Computed values

Crystal, Space group, System, Theory, Remark, Result, experiment
silicon dioxide, I4_1/amd, -, PBEsol+D3, -, computed band gap 6.00 eV, SiO2 (phase not stated): band gap 9.0 eV (300 K)
Zr2CN, Pnnm, -, DFT-r2SCAN, -, "near-Fermi-level density of states (DOS, window half-width ≈ 0.4 eV) 0.303 states/eV per atom; ΔE vs. Pm order 3.044 meV per atom", -
ordered Ge0.5Si2.5N4, Pm, (001)-plane biaxial strain: -1%, DFT-PBEsol, -, volume per atom 10.6 Å³ per atom, -
rocksalt lanthanum arsenide, Fm-3m, (001)-plane biaxial strain: -2%, PBEsol+SOC, doubtful, "near-Fermi-level density of states (DOS, window half-width ≈ 0.2 eV) 0.121 states/eV per atom", -
ZrW5N6, P-31m, uniaxial strain ε = -0.5% along [1-100], DFT-PBE, -, "near-Fermi-level density of states (DOS, window half-width ≈ 0.4 eV) 0.433 states/eV per atom; ΔE vs. the undeformed cell 0.337 meV per atom; σ_uniaxial (tensile > 0) -1.990 GPa", -
Ga2NAs, P-4m2, +3.38% shear strain between [100] and [001], DFT-PBEsol, -, ΔE vs. the undeformed cell 4.001 meV per atom; shear stress 2.314 GPa, -
AlB2-type TiB2, P6/mmm, -, DFT-PBE, -, volume per atom 8.6 Å³ per atom, volume 8.59 Å³/atom (diffraction)
Sb3AsSe3, R3m, uniaxial strain ε = -2.4% along [1-100], PBE+D3(BJ), -, lattice constant a 10.12 angstrom; unit-cell edge length c 6.599 angstrom; theoretical density 5.691 g/cm³; average distance from each atom to its closest neighbor 2.487 angstrom; shortest Se–neighbor distance in the first coordination shell 2.405 angstrom; maximum distance from Se to its first-shell neighbors 2.594 angstrom, -
ordered Zr0.5Hf0.5Cu, Pmma, constrained to the ZrTiCu2 lattice, DFT-PBEsol, -, Fermi-level density of states 0.847 states/eV per atom, -
ordered In0.75Ga0.25Se0.5S0.5, P3m1, -, PET-MAD-S 1.6+D3(BJ) (machine-learned potential), -, isotropic shear modulus μ (Hill approximation) 17.21 GPa; Young's modulus E in the Hill approximation 43.75 GPa; elastic constant C11 78.81 GPa; elastic constant C12 26.97 GPa; elastic constant C13 12.98 GPa; elastic constant C33 42.17 GPa, -
ordered Ba0.5Sr0.5ZrO3, I-42m, -, HSE06@PBE, -, computed band gap 5.44 eV, -
spinel Y2CdS4, -, (001)-plane biaxial strain: -3%, DFT-r2SCAN, -, computed min. direct gap 1.511 eV, -